{"formula": "Mo2CoNi2Si4", "sg": "#164", "case": "(10-10) slab, film 13.0 angstroms in thickness", "xc": "HSEsol", "WF [eV]": 4.80}
{"formula": "Ca3Mg3In2Ga", "case": "film, in (10-10) orientation,, ~14 Å thick, indexed on the ordered crystal's axes, outermost Ca replaced by Sr", "xc": "DFT-HSE06", "calculated electronic band gap [eV]": 0.00}
{"formula": "Cu3Au-type Pt3In", "xc": "DFT-PBEsol", "average volume per atom [Å3/atom]": 15.9, "experiment": "volume 15.86 Å³/atom (diffraction)"}
{"formula": "CaPdIn5", "sg": "#123", "xc": "HISS", "density of electronic states g(E) within roughly 0.4 eV on either side of the Fermi level [states/eV per atom]": 0.282}
{"formula": "Lu8CNO6", "sg": "Fm-3m", "xc": "WC", "calculated electronic band gap [eV]": 0.00}
{"formula": "La5Ge2Te", "sg": "#69", "case": "bismuth incorporated on the germanium sublattice (Bi_Ge) (site 2 of 2), 1 of 8 replaced", "xc": "DFT-HSE06", "density of electronic states g(E) within roughly 0.4 eV on either side of the Fermi level [states/eV per atom]": 0.954}
{"formula": "SrNb2O6", "sg": "#162", "xc": "MACE-MPA-0 (machine-learned potential)", "bulk modulus [GPa]": 95}
{"formula": "Ag2Zn2TeO6", "sg": "#12", "xc": "DFT (LDA)", "directionally averaged hole effective mass (harmonic mean) [m₀]": 1.632}
{"formula": "Pb2CdSSe2", "sg": "#44", "case": "(010) slab, film 8.9 angstroms in thickness", "xc": "HSE12s", "electron affinity [eV]": 3.34}
{"formula": "CdSbSe2I", "sg": "#12", "xc": "MGGAC", "calculated electronic band gap [eV]": 1.88}
{"formula": "NaLiO2", "sg": "#187", "xc": "DFT-PBEsol", "remark": "doubtful", "C11 [GPa]": -226.2, "C12 [GPa]": 416.7}
{"formula": "IrCo4", "sg": "#87", "xc": "TASK", "magnetic moment per atom [Bohr magnetons per atom]": 1.76}
{"formula": "LaIr2Al3", "sg": "P6/mmm", "case": "neutral Al-on-Ir antisite, 36-atom cell", "xc": "DFT-r2SCAN", "mean outward relaxation of the nearest neighbours around the defect [angstrom]": 0.104, "largest displacement of a host atom [angstrom]": 0.264}
{"formula": "TaGe", "sg": "#216", "xc": "vdW-DF", "density of electronic states g(E) within roughly 0.4 eV on either side of the Fermi level [states/eV per atom]": 0.915}
{"formula": "HgTe", "sg": "F-43m", "case": "Sb substituting for Hg, 12.5% Sb", "xc": "DFT-r2SCAN", "a [angstrom]": 6.665, "mean distance between the dopant and its 4 nearest neighbours [angstrom]": 3.003, "atomic volume change ΔΩ/Ω_0 [%]": 4.024}
{"formula": "InAl2P2As", "sg": "I-4m2", "case": "(100) surface, 6.0 Å film", "xc": "HISS", "calculated electronic band gap [eV]": 1.31}
{"formula": "A15 Mo3Sn", "sg": "#223", "case": "manganese incorporated on the molybdenum sublattice (Mn_Mo), 1 of 24 replaced", "xc": "DFT-r2SCAN", "density of electronic states g(E) within roughly 0.4 eV on either side of the Fermi level [states/eV per atom]": 0.561, "DOS spin polarization near E_F [%]": 3.57, "maximum atom-resolved spin moment [Bohr magnetons]": 3.534}
{"formula": "Ga3Al5P5As3", "sg": "#8", "case": "neutral phosphorus vacancy (V_P) (site 4 of 5), 32-atom cell, chemical potentials of the pure elements", "xc": "DFT-r2SCAN", "formation enthalpy [eV]": 4.49}
{"formula": "Cs2Li2SiO4", "sg": "#2", "xc": "DFT-HSE06", "calculated electronic band gap [eV]": 5.56}
{"formula": "La2Au3AgAl4", "sg": "#115", "case": "neutral lanthanum vacancy (V_La), 30-atom cell, chemical potentials of the pure elements", "xc": "DFT-HSE06", "remark": "doubtful: it includes the strain energy of another functional's geometry", "formation enthalpy [eV]": 4.34}
{"formula": "ZnGa2SeTe3", "sg": "#1", "xc": "HSEsol", "calculated electronic band gap [eV]": 1.75}
{"formula": "GaAlP2", "sg": "#5", "case": "lead incorporated on the aluminum sublattice (Pb_Al) (site 2 of 3), 1 of 9 replaced", "xc": "r2SCAN+SOC", "remark": "doubtful: it includes the strain energy of another functional's geometry", "substitution energy E_sub [eV]": 2.96}
{"formula": "Sc6Zn5Si", "sg": "Cmmm", "case": "(010) surface, 14.0 Å film", "xc": "DFT-r2SCAN", "γ_surf [J/m²]": 1.48}
{"formula": "Mg2Zr2Ti", "sg": "#139", "case": "(110) slab, film 4.3 angstroms in thickness", "xc": "DFT-r2SCAN", "WF [eV]": 3.58}
{"formula": "SnGeN2", "sg": "Ima2", "xc": "DFT-HSE06", "calculated electronic band gap [eV]": 1.36}
{"formula": "HfIrAl5", "sg": "#123", "case": "tantalum incorporated on the hafnium sublattice (Ta_Hf), 1 of 4 replaced", "xc": "DFT-PBEsol", "density of electronic states g(E) within roughly 0.4 eV on either side of the Fermi level [states/eV per atom]": 0.379}
{"formula": "LaPd6Te2", "sg": "#107", "case": "(100) slab, film 4.1 angstroms in thickness", "xc": "DFT-r2SCAN", "γ_surf [J/m²]": 0.93}
{"formula": "Y4NbN5", "sg": "#79", "case": "(110) slab, film 15.8 angstroms in thickness", "xc": "DFT-PBEsol", "WF [eV]": 1.83}
{"formula": "RuIr2Co2", "case": "film, in (0001) orientation,, thickness ≈ 10 Å, indices referred to the ordered cell", "xc": "DFT-PBEsol", "WF [eV]": 5.54}
{"formula": "Co2Si", "sg": "#194", "xc": "DFT-r2SCAN", "average volume per atom [Å3/atom]": 10.3, "experiment": "Co2Si (Pnma): volume 10.89 Å³/atom (diffraction)"}
{"formula": "TiNi2Si2", "sg": "#139", "xc": "SevenNet-0 (machine-learned potential)", "E_f [eV per atom]": -0.66}
{"formula": "SrTe3", "sg": "#113", "xc": "DFT-PBEsol", "lowest photon energy hν with α ≥ 10 μm⁻¹ [eV]": 1.088, "R(589 nm) [%]": 58.80, "real part of the complex refractive index at 589 nm": 4.870, "extinction coefficient at 589 nm": 3.582, "real part of the complex refractive index at 193 nm": 1.320, "extinction coefficient at 193 nm": 1.943}